Calculated properties

intermetallic Mo4IrPt3 [Pmm2], -0.75% isotropic strain within the (001) plane by PET-MAD-S 1.6 (machine-learned potential) → total energy per atom referenced to zero strain 2.823 meV per atom, mean biaxial stress (tension positive) -4.096 GPa
intermetallic Ag2Bi [P6/mmm] by PBEsol (remark: without LO-TO splitting) → highest-frequency Γ mode without LO–TO splitting 134 cm^-1
cadmium indium gallium selenide CdInGaSe4 [I-4], -1.5% isotropic strain within the (110) plane by GLLB-SC → theoretical band gap 2.14 eV
ordered InTe0.5Se0.25S0.25 [I-4m2], +4.5% isotropic strain within the (001) plane by PET-MAD-S 1.6 (machine-learned potential) → V/N 28.8 Å³/atom
titanium bismuth sulfide TiBi2S6 [Fdd2], +1.5% isotropic strain within the (001) plane by PBE → a 7.482 Å, unit cell dimension b 17.24 Å, crystal density 3.312 g cm⁻³, mean distance to the closest neighbouring atom 2.252 Å, shortest Bi–neighbor distance in the first coordination shell 2.510 Å, longest Bi–X distance (X = first-shell neighbor) 2.715 Å
AsBNb2 [P63/mmc] by PBEsol → V/N 14.6 Å³/atom
purple plague (AuAl2) [Fm-3m] by PBEsol → a 6.000 Å, crystal density 7.716 g cm⁻³, mean distance to the closest neighbouring atom 2.598 Å [experimental value: a = 6.012 Å (fluorite), density 7.71 g/cm³ (fcc, X-ray density from lattice constant)]
BiSbSeTe2, sheet, -1% biaxial strain in its plane by PET-OMAD-S (machine-learned potential) → lowest Γ-point phonon frequency excluding acoustic modes (imaginary reported as negative) 38.05 cm^-1
vanadium niobium sulfide VNbS4 [Cmmm] by LDA (remark: doubtful: it includes the strain energy of another functional's geometry) → formation energy -1.07 eV atom⁻¹
MgBi2TiO6 [R-3] by r2SCAN → theoretical minimum direct band gap 2.941 eV
copper [Fm-3m] by PBEsol → D(E_F) 0.297 states/eV per atom, mean carrier speed at the Fermi energy 11.00 10⁵ m/s, Voigt–Reuss–Hill shear modulus 59.02 GPa, VRH Young's modulus 158.3 GPa, elastic modulus C11 206.0 GPa, elastic modulus C12 145.9 GPa [experimental value: shear modulus 44.1 GPa (polycrystal, 298 K, annealed), Young's modulus 120 GPa (hard drawn), C11 169 GPa (cubic, single crystal, 298 K, adiabatic), C12 123 GPa (fcc, single crystal, 298 K)]
ZrN [P63/mmc] by PBEsol → V/N 11.8 Å³/atom [experimental value: ZrN (Fm-3m): volume 11.99 Å³/atom (diffraction)]
intermetallic Ru2CoSn [Fm-3m] by optB88-vdW → magnetization M 0.44 μB per atom
hexagonal cadmium monosulfide by PW91+U → theoretical band gap 1.10 eV [experimental value: band gap 2.5 eV (298 K)]
CGe4PbSi4 [Imm2] by PBE → density of electronic states g(E) within roughly 0.2 eV on either side of the Fermi level 0.141 states/eV per atom
CoMo [Pm-3m] by r²SCAN+rVV10 (remark: not the ground state; doubtful) → mean carrier speed at the Fermi energy 5.083 10⁵ m/s, Voigt–Reuss–Hill shear modulus 52.96 GPa, VRH Young's modulus 148.1 GPa, elastic modulus C11 252.2 GPa, elastic modulus C12 238.0 GPa, elastic modulus C44 144.1 GPa
ordered W0.75Mo0.25O3 [I4mm] by PBEsol → a 7.524 Å, c lattice constant 7.877 Å, crystal density 6.252 g cm⁻³, mean distance to the closest neighbouring atom 1.826 Å, shortest Mo–neighbor distance in the first coordination shell 1.734 Å, longest Mo–X distance (X = first-shell neighbor) 1.893 Å
indium aluminum nitride In5AlN6 [Cm], 2.5 GPa by GLLB-SC → theoretical band gap 0.95 eV
barium sulfide Ba2S3 [I41md] by PBE+D3 → V/N 29.5 Å³/atom
CuPt-ordered In0.5Ga0.5Sb by WC (remark: doubtful) → Debye temperature from elastic constants 214.5 K
sodium gold oxide NaAuO [Pnma], 8 GPa by PBE → density of electronic states g(E) within roughly 0.4 eV on either side of the Fermi level 0.170 states/eV per atom
BHf4In2O [P-3m1] by r2SCAN → D(E_F) 0.464 states/eV per atom
β-quartz silicon(IV) oxide by HSE06@PBE → theoretical band gap 7.38 eV [experimental value: SiO2 (amorphous, fused silica): band gap 9.0 eV (298 K)]
hafnium tungsten nitride HfWN2 [P-6m2] by SevenNet-l3i5 (machine-learned potential) (remark: doubtful: it relaxed to a cell whose proportions differ from the given one's by over 8%) → bulk modulus B_0 361 GPa